First-principles data

Formula; Symmetry; System; measured; Functional; Remark; Result
Y5SnTe4; I4/m; neutral Y-on-Te antisite, 30-atom cell; -; HSE06 hybrid DFT; -; density of states within about 0.4 eV of the Fermi level 0.411 states/eV per atom
Y6BiSe5; C2/m; -; -; r²SCAN+D3(BJ); -; density of states within about 0.4 eV of the Fermi level 0.441 states/eV per atom
NbTaCd2O7; No. 8; -; -; HSE06 hybrid DFT; -; theoretical band gap 4.89 eV
PtIr2Ti3 (101); No. 123; 11.1 Å slab; -; HSE06 hybrid DFT; doubtful: it includes the strain energy of another functional's geometry; surface energy 2.36 J/m2
VMoO5; P4/n; Ta substituting for Mo, 1 in 4; -; OFR2; -; "density of states within about 0.4 eV of the Fermi level 0.151 states/eV per atom; spin polarisation near the Fermi level 61.47 %; net spin moment of the cell 2.962 μB; largest spin moment on one atom 0.638 μB"
Y6P3TeSe2; No. 2; -; -; MS0; -; density of states within about 0.4 eV of the Fermi level 0.314 states/eV per atom
AlGa2P2Sb (010); No. 8; 4.0 Å slab; -; DFT-LDA; -; electron affinity 3.77 eV
LaBa3O4 (100); No. 139; 13.4 Å slab; -; HSE06 hybrid DFT; -; theoretical band gap 0.00 eV
GaInB2As4 (010); No. 1; 3.7 Å slab; -; DFT-LDA; -; electron affinity 4.04 eV
AlCo2Si; No. 225; -; -; DFT (PBEsol); -; "elastic constant C12 164.4 GPa; elastic constant C44 136.3 GPa; largest spin moment on one atom 0.586 μB; Poisson's ratio (Hill average) 0.282; longitudinal speed of sound in a polycrystal 7.451 km/s; transverse speed of sound in a polycrystal 4.104 km/s"
Pt4V; No. 87; -; -; AM05; -; density of states within about 0.2 eV of the Fermi level 1.222 states/eV per atom
HT-TiPtGe; Pnma; (010) surface, 5.8 Å film; -; DFT (PBEsol); -; work function 4.56 eV
Co6NbTa6; No. 166; -; -; MACE-MPA-0 (machine-learned potential); -; bulk modulus 231 GPa
Au3BaSi (100); No. 107; 4.7 Å slab; -; DFT (PBEsol); -; work function 3.43 eV
La3Ta2N6; -; (101) film, about 12 Å thick, with Cr for the outermost Ta; -; HSE06 hybrid DFT; -; work function 3.31 eV
Ruddlesden–Popper TiPrNaO4 (100); -; 3.7 Å slab; -; HSE06 hybrid DFT; -; electron affinity 1.54 eV
Ni5O8; No. 12; -; -; PET-OMat-S (machine-learned potential); not the ground state; "shear modulus (Hill average) 71.96 GPa; Young's modulus (Hill average) 177.7 GPa; Poisson's ratio (Hill average) 0.235; longitudinal speed of sound in a polycrystal 6.145 km/s; transverse speed of sound in a polycrystal 3.619 km/s; elastic Debye temperature 558.0 K"
silver permanganate (010); No. 14; 4.2 Å slab; -; r2SCAN meta-GGA; -; electron affinity 5.51 eV
LaCaAsSe; No. 160; neutral selenium vacancy (V_Se), 28-atom supercell; -; r2SCAN meta-GGA; -; "mean outward shift of the defect site's first shell of neighbours 0.097 Å; largest shift of a host atom 0.114 Å"
ceria (cerium(IV) oxide); -; (111)-oriented surface, 12.5 Å slab; bulk CeO2 (fluorite, Fm-3m): band gap = 3.25 eV (powder, diffuse reflectance); optB88-vdW; -; theoretical band gap 1.17 eV
chalcopyrite zinc tin phosphide; No. 122; substitutional hafnium impurity at the zinc site (Hf_Zn), site fraction 1/8; -; PET-OMat-S (machine-learned potential); -; substitution energy 0.45 eV
CaHOAt; C2/m; (010) surface, 10.4 Å film; -; r2SCAN meta-GGA; -; ionization potential 5.72 eV
Ga8Te3Se5; -; nanosheet; -; LDA+SOC; -; "theoretical widest gap near the Fermi level 1.097 eV; theoretical gap between filled and empty levels 1.097 eV"
Mg3Cd2HgS6; Cm; Au substituting for Cd (site 2 of 2), 1 in 6; -; r2SCAN meta-GGA; -; "lattice constant a 13.56 Å; lattice constant b 4.109 Å; lattice constant c 11.30 Å; mean distance from the doped site to its 4 nearest neighbours 2.522 Å; change in volume per atom -0.798 %"